First-principles data

CHGNet 0.3.0 (machine-learned potential) predicts that argutite (GeO$_{2}$) has a volume of 9.7 A^3/atom. As measured, it has a volume of 9.21 Å³/atom (diffraction).
r2SCAN+rVV10 predicts that MoVP2F2 (P-6m2) has a volume of 14.0 A^3/atom.
PBE predicts that TiWO$_{5}$ (Pmn2$_{1}$) has a volume of 13.5 A^3/atom.
CHGNet 0.3.0 (machine-learned potential) predicts that CdAs2 (I4122) has a volume of 26.2 A^3/atom.